Calculated properties

Compound, Space group, Case, Functional, Volume [Å3/atom], lab value
titanium(II) oxide (TiO), Pm-3m, -, GFN1-xTB (tight binding), 11.0, TiO (Fm-3m): volume 9.11 Å³/atom (diffraction)
SnGeO₄, Pmn2₁, +3% strain applied along the [100] axis, rigid-ion Morse (force field), 10.8, -
CrMnO₄, Cmmm, at 15 GPa, PET-OMat-S (machine-learned potential), 9.2, "CrMnO4 (Cmcm) at ambient pressure: volume 12.84 Å³/atom (298 K, diffraction)"
LiBSe₂, Cm, at 5 GPa, PBE, 17.4, -
CaLaAuSi3, Amm2, -2.25% biaxial strain in the (001) plane, r2SCAN, 21.3, -
In₃Na₅O₄, Cmmm, at 5 GPa, SevenNet-l3i5 (machine-learned potential), 15.6, -
PbLaV₂O₅, P4/mmm, -, CHGNet 0.3.0 (machine-learned potential), 14.1, -
monoclinic disilver carbonate, -, -0.8% strain applied along the [010] axis, WC, 12.1, unstrained Ag2CO3 (P21/m): volume 12.57 Å³/atom (diffraction)
AlSc2Ga3N6, P3m1, +2% uniaxial strain along [0001], PBEsol, 10.0, -
Ba₃Mg₂ZnB₃O₉F₃, R3, -, PBE, 14.0, -
hexagonal tungsten silicide, -, -, PET-OMat-S (machine-learned potential), 13.6, WSi2 (I4/mmm): volume 13.48 Å³/atom (diffraction)
orthorhombic strontium hafnium oxide, Pnma, biaxially strained by +1.2% in the (001) plane, PBEsol, 13.7, -
CaGa2, P6/mmm, -, PBE+D3(BJ), 21.1, -
Ir₂NiGe₂Si, P3m1, -, PBEsol, 14.1, -
Ti₃Co₃GeSi₂, P-62m, at 6 GPa, SevenNet-l3i5 (machine-learned potential), 12.7, -
Li4Au2SnPb, R3m, -, PET-OMAD-S (machine-learned potential), 17.3, -
LaLuCO, R3m, -, PBE, 16.7, -
PbZnSe2, R-3m, at 1 GPa, optB88-vdW, 24.3, -
TaCo₂As, I4₁/amd, -, PBE, 13.5, -
Co₂PtAl, Pmmm, biaxially strained by -1.6% in the (100) plane, MACE-MPA-0 (machine-learned potential), 12.5, -
W₃Mo₅, C2, biaxially strained by -1.2% in the (001) plane, r2SCAN, 15.6, -
Al5PAsSb3, R3m, -, PBEsol, 26.1, -
Cd₂SeTe, P3m1, biaxially strained by +1.6% in the (0001) plane, bond-order (force field), 31.3, -
wurtzite HgSe, P63mc, -, Stillinger-Weber (force field), 28.1, HgSe (F-43m): volume 28.07 Å³/atom (diffraction)